NaCl-type BaTe, +2% equibiaxial strain in (110), other strain components zero | PBE+D3(BJ) (remark: doubtful) | CBM effective mass: 0.30 m_0
HgZn₂SSe₂ (space group No. 119) | PBEsol | atomic volume: 23.3 Å3/atom
TaTiC₂ (space group No. 123) | PBEsol | calculated density: 10.03 g/cm3 | nearest-neighbor distance averaged over all atoms: 2.184 angstrom | length of lattice vector a: 3.095 angstrom | unit cell dimension c: 4.369 angstrom | Ti-site bond length averaged over the 6 nearest neighbours: 2.187 angstrom
Sc₂AlN₃ (space group No. 139), +4.5% [001] uniaxial strain | PBEsol on HSE06 bands with spin–orbit coupling | μn (directional avg., T = 300 K): 358.4 cm²/Vs | electron mobility μe in the loading direction at T = 300 K: 44.92 cm²/Vs | mean electron mobility transverse to the applied stress at 300 K: 515.1 cm²/Vs | one-third of the trace of the hole mobility tensor at 300 K: 215.9 cm²/Vs | μp (∥ stress, 300 K): 96.14 cm²/Vs | μp (⊥ stress, avg., 300 K): 275.8 cm²/Vs
MgAl₂GeN₄ (space group No. 82) | vdW-DF-cx | atomic volume: 11.3 Å3/atom
C11b TaNi₂ | PBEsol | atomic volume: 12.8 Å3/atom; vs experimental value: volume = 13.23 Å³/atom (diffraction)
MgO (space group No. 225) | PBE | polycrystalline Poisson's ratio ν (Hill average): 0.189 | polycrystalline longitudinal sound velocity: 9.399 km/s | transverse elastic wave velocity in the polycrystal: 5.824 km/s | θD from the mean sound velocity: 899.0 K; vs experimental value: Poisson's ratio = 0.185 (rock salt, 300 K, Hill average of single-crystal constants, ultrasonic pulse), longitudinal speed of sound = 9.68 km/s (periclase), transverse speed of sound = 6.05 km/s (298 K), Debye temperature = 946 K (limit as T approaches 0 K)
body-centered tetragonal In | PBEsol | atomic volume: 25.5 Å3/atom; vs experimental value: volume = 26.02 Å³/atom (diffraction)
HfAl₃B₈ (space group No. 191) | PBEsol | atomic volume: 8.8 Å3/atom
hexagonal La₂O₃, under 10 GPa pressure | PET-MAD-S 1.6 (machine-learned potential) | average lattice thermal conductivity at 300 K: 10.77 W m-1 K-1 | κL perpendicular to c at 300 K: 10.85 W m-1 K-1 | lattice thermal conductivity parallel to c (300 K): 10.63 W m-1 K-1 | average lattice thermal conductivity of the isotopically pure crystal at 300 K: 10.78 W m-1 K-1
vacancy-ordered double perovskite Cs₂TiCl₆, -0.8% (001) biaxial strain | PBEsol (remark: without LO-TO splitting) | top zone-centre optical mode: 327 cm⁻¹
cooperite (PtS) | PBEsol | bulk modulus K: 149 GPa
c-BN, under 8 GPa pressure | PBE | atomic volume: 5.8 Å3/atom; vs experimental value: BN (F-43m) at ambient pressure: volume = 5.91 Å³/atom (diffraction)
NbMoN (space group No. 156) | PBEsol | second-order elastic constant C13: 234.7 GPa | second-order elastic constant C33: 423.3 GPa | second-order elastic constant C44: 93.03 GPa | direction-averaged ωp: 6.481 eV | unscreened plasma energy in the basal plane: 6.204 eV | ωp ∥ c: 7.001 eV
Si₃C₅ (space group No. 215) | PET-OMAD-S (machine-learned potential) | GH: 230.1 GPa | E_Hill: 519.1 GPa | ω_max(Γ) of the simulation cell: 910.8 cm⁻¹ | ΔH_mix from the Fd3̄m end members Si and C: 141.0 meV per atom | polycrystalline Poisson's ratio ν (Hill average): 0.128 | theoretical Vickers hardness (Hv, empirical model): 34.75 GPa
TiWN₂ (space group No. 187) | PET-OMAD-S (machine-learned potential) | second-order elastic constant C44: 192.1 GPa | polycrystalline Poisson's ratio ν (Hill average): 0.221 | polycrystalline longitudinal sound velocity: 7.242 km/s | transverse elastic wave velocity in the polycrystal: 4.333 km/s | θD from the mean sound velocity: 668.2 K